Calculated properties

MgPd2Cu (Fm-3m)
functional: HSE06
remark: without LO-TO splitting
highest optical phonon frequency at Γ: 277 cm^-1

TlSrKCl6 (P312)
functional: r2SCAN+D4
remark: without LO-TO splitting
highest optical phonon frequency at Γ: 243 cm^-1

Zn2ScHf (Fm-3m)
functional: vdW-DF3-opt1
remark: without LO-TO splitting
highest optical phonon frequency at Γ: 228 cm^-1

NbVFe (Imma), on the lattice of NbMnFe
functional: r2SCAN
remark: without LO-TO splitting
highest optical phonon frequency at Γ: 430 cm^-1

Cu2SrSiSe2Te2 (C2)
functional: PBEsol
remark: without LO-TO splitting
highest optical phonon frequency at Γ: 386 cm^-1

B2Al4P5As (P3m1)
functional: HSE06
remark: without LO-TO splitting
highest optical phonon frequency at Γ: 730 cm^-1

ScLaGe2O7 (C2)
functional: HSE06
remark: without LO-TO splitting
highest optical phonon frequency at Γ: 865 cm^-1

Al2GaP3 (Immm), lattice fixed to that of GaAl2As3
functional: HSE06
remark: without LO-TO splitting
highest optical phonon frequency at Γ: 225 cm^-1

Cu2In2Sb (P-3m1)
functional: HSE06
remark: without LO-TO splitting
highest optical phonon frequency at Γ: 138 cm^-1

Heusler GaFe2Cr
functional: PBEsol
remark: without LO-TO splitting
highest optical phonon frequency at Γ: 291 cm^-1

YLi2RbCl6 (R-3), P = 4 GPa
functional: SG4
remark: without LO-TO splitting
highest optical phonon frequency at Γ: 366 cm^-1

Rh2Pd (I4/mmm)
functional: HSE06
remark: without LO-TO splitting
highest optical phonon frequency at Γ: 224 cm^-1

CsNO2 (Amm2)
functional: vdW-DF3-opt2
remark: without LO-TO splitting
highest optical phonon frequency at Γ: 1279 cm^-1

Mg5S4Se (C2/m)
functional: PBEsol
remark: without LO-TO splitting
highest optical phonon frequency at Γ: 313 cm^-1

B8 AlAs, [0001] axis strained uniaxially by +2%
functional: GFN1-xTB (tight binding)
remark: doubtful: it relaxed to a cell whose proportions differ from the given one's by over 8%; without LO-TO splitting
highest optical phonon frequency at Γ: 276 cm^-1
observed: unstrained AlAs (zinc blende, F-43m): highest zone-centre phonon = 363 cm⁻¹ (Raman)

Nb4Ni4SiGe3 (I4mm), +0.75% uniaxial strain along [110]
functional: SevenNet-0 (machine-learned potential)
remark: without LO-TO splitting
highest optical phonon frequency at Γ: 365 cm^-1